{"formula": "GePTe3", "sg": "R-3", "case": "-3% biaxial strain in the (0001) plane", "xc": "PET-OMAD-S+D3(BJ) (machine-learned potential)", "remark": "without LO-TO splitting", "maximum zone-center phonon frequency (no LO-TO splitting) [cm⁻¹]": 292}
{"formula": "CsNbCl6 (caesium hexachloroniobate(V))", "sg": "No. 148", "xc": "PET-MAD-S 1.6 (machine-learned potential)", "remark": "without LO-TO splitting", "maximum zone-center phonon frequency (no LO-TO splitting) [cm⁻¹]": 355}
{"formula": "K3RbBr4", "sg": "No. 65", "xc": "r²SCAN", "remark": "without LO-TO splitting", "maximum zone-center phonon frequency (no LO-TO splitting) [cm⁻¹]": 137}
{"formula": "HfAu2", "sg": "No. 139", "xc": "r²SCAN", "remark": "without LO-TO splitting", "maximum zone-center phonon frequency (no LO-TO splitting) [cm⁻¹]": 145}
{"formula": "Sc2C (discandium carbide)", "sg": "No. 164", "case": "+0.5% (0001) biaxial strain", "xc": "PET-OMat-S (machine-learned potential)", "remark": "without LO-TO splitting", "maximum zone-center phonon frequency (no LO-TO splitting) [cm⁻¹]": 444}
{"formula": "In2GaAl2N5", "sg": "No. 160", "case": "uniaxial strain ∥ [1-100]: +2%, transverse dimensions constant", "xc": "GGA-PBEsol", "remark": "without LO-TO splitting", "maximum zone-center phonon frequency (no LO-TO splitting) [cm⁻¹]": 795}
{"formula": "MnCu2Ga", "sg": "No. 123", "xc": "GGA-PBEsol", "remark": "not the ground state; without LO-TO splitting", "maximum zone-center phonon frequency (no LO-TO splitting) [cm⁻¹]": 272}
{"formula": "Ti6O", "sg": "No. 162", "case": "uniaxial strain ∥ [11-20]: +2%, transverse dimensions constant", "xc": "GFN1-xTB (tight binding)", "remark": "without LO-TO splitting", "maximum zone-center phonon frequency (no LO-TO splitting) [cm⁻¹]": 309}
{"formula": "PtS (platinous sulfide)", "sg": "No. 131", "case": "uniaxially strained by -0.5% along [100]", "xc": "HSE", "remark": "without LO-TO splitting", "maximum zone-center phonon frequency (no LO-TO splitting) [cm⁻¹]": 481}
{"formula": "MoAs (molybdenum monoarsenide)", "sg": "No. 194", "xc": "GGA-PBEsol", "remark": "without LO-TO splitting", "maximum zone-center phonon frequency (no LO-TO splitting) [cm⁻¹]": 314}
{"formula": "GaOF", "sg": "R3m", "case": "at 6 GPa", "xc": "PET-OMAD-S+D3(BJ) (machine-learned potential)", "remark": "without LO-TO splitting", "maximum zone-center phonon frequency (no LO-TO splitting) [cm⁻¹]": 586}
{"formula": "Li2HgS2", "sg": "No. 139", "xc": "PET-OMat-S (machine-learned potential)", "remark": "without LO-TO splitting", "maximum zone-center phonon frequency (no LO-TO splitting) [cm⁻¹]": 355}
{"formula": "CrSe2 (chromium diselenide)", "sg": "No. 205", "xc": "GGA-PBEsol", "remark": "without LO-TO splitting", "maximum zone-center phonon frequency (no LO-TO splitting) [cm⁻¹]": 266}
{"formula": "Sr2YScPt4Zn2", "sg": "No. 21", "xc": "GGA-PBEsol", "remark": "without LO-TO splitting", "maximum zone-center phonon frequency (no LO-TO splitting) [cm⁻¹]": 239}
{"formula": "MoPtNi2", "sg": "No. 119", "xc": "GGA-PBEsol", "remark": "without LO-TO splitting", "maximum zone-center phonon frequency (no LO-TO splitting) [cm⁻¹]": 251}
{"formula": "BaSrAuAs", "sg": "No. 216", "xc": "DFT-LDA", "remark": "without LO-TO splitting", "maximum zone-center phonon frequency (no LO-TO splitting) [cm⁻¹]": 119}
{"formula": "SrRuTeO6", "sg": "No. 149", "xc": "MACE-MPA-0+D3(BJ) (machine-learned potential)", "remark": "without LO-TO splitting", "maximum zone-center phonon frequency (no LO-TO splitting) [cm⁻¹]": 600}
{"formula": "InGaB2N3Sb", "sg": "No. 8", "xc": "r²SCAN", "remark": "without LO-TO splitting", "maximum zone-center phonon frequency (no LO-TO splitting) [cm⁻¹]": 1283}
{"formula": "Co2GaGe", "sg": "Fm-3m", "case": "+4.5% biaxial strain in the (001) plane, other dimensions held", "xc": "MACE-MPA-0 (machine-learned potential)", "remark": "without LO-TO splitting", "maximum zone-center phonon frequency (no LO-TO splitting) [cm⁻¹]": 171}
{"formula": "Cd4ZnSTe4", "sg": "R3m", "xc": "Stillinger-Weber (force field)", "remark": "without LO-TO splitting", "maximum zone-center phonon frequency (no LO-TO splitting) [cm⁻¹]": 337}
{"formula": "Pb2Sb2O4BrCl", "sg": "No. 38", "case": "uniaxially strained by +1.6% along [001]", "xc": "GGA-PBEsol", "remark": "without LO-TO splitting", "maximum zone-center phonon frequency (no LO-TO splitting) [cm⁻¹]": 550}
{"formula": "Tl3TaS4", "sg": "No. 217", "xc": "r²SCAN", "remark": "without LO-TO splitting", "maximum zone-center phonon frequency (no LO-TO splitting) [cm⁻¹]": 429}
{"formula": "CaIrRhO6", "sg": "P312", "xc": "HSE", "remark": "doubtful; without LO-TO splitting", "maximum zone-center phonon frequency (no LO-TO splitting) [cm⁻¹]": 810}
{"formula": "Li2NaTa3O9", "sg": "No. 164", "xc": "r²SCAN+D3(BJ)-ATM", "remark": "without LO-TO splitting", "maximum zone-center phonon frequency (no LO-TO splitting) [cm⁻¹]": 1016}
{"formula": "SrZn2P2", "sg": "No. 164", "case": "at 3 GPa", "xc": "GGA-PBEsol", "remark": "without LO-TO splitting", "maximum zone-center phonon frequency (no LO-TO splitting) [cm⁻¹]": 312, "experimental value": "SrZn2P2 (P-3m1): highest zone-centre phonon 313 cm⁻¹ (film, Raman)"}
{"formula": "GdScO2", "sg": "No. 166", "case": "at 12 GPa", "xc": "HSE", "remark": "without LO-TO splitting", "maximum zone-center phonon frequency (no LO-TO splitting) [cm⁻¹]": 702}
{"formula": "Ca2ZnNi2", "sg": "No. 71", "case": "-0.8% (100) biaxial strain", "xc": "HSE", "remark": "without LO-TO splitting", "maximum zone-center phonon frequency (no LO-TO splitting) [cm⁻¹]": 211}
{"formula": "Se (elemental selenium)", "sg": "No. 152", "case": "under +2.25% shear between [11-20] and [0001]", "xc": "rev-vdW-DF2", "remark": "without LO-TO splitting", "maximum zone-center phonon frequency (no LO-TO splitting) [cm⁻¹]": 198, "experimental value": "unstrained Se (trigonal selenium, P3121): highest zone-centre phonon 237 cm⁻¹ (single crystal, A1, Raman)"}
{"formula": "Mg5CdTe6", "sg": "No. 157", "xc": "GGA-PBEsol", "remark": "without LO-TO splitting", "maximum zone-center phonon frequency (no LO-TO splitting) [cm⁻¹]": 258}
{"formula": "Ti5Ta", "sg": "No. 2", "xc": "SevenNet-l3i5 (machine-learned potential)", "remark": "without LO-TO splitting", "maximum zone-center phonon frequency (no LO-TO splitting) [cm⁻¹]": 138}
{"formula": "Ir5Ru3", "sg": "No. 123", "xc": "HSE", "remark": "without LO-TO splitting", "maximum zone-center phonon frequency (no LO-TO splitting) [cm⁻¹]": 252}
{"formula": "LaAu2Zn2", "sg": "No. 139", "xc": "GGA-PBEsol", "remark": "without LO-TO splitting", "maximum zone-center phonon frequency (no LO-TO splitting) [cm⁻¹]": 165}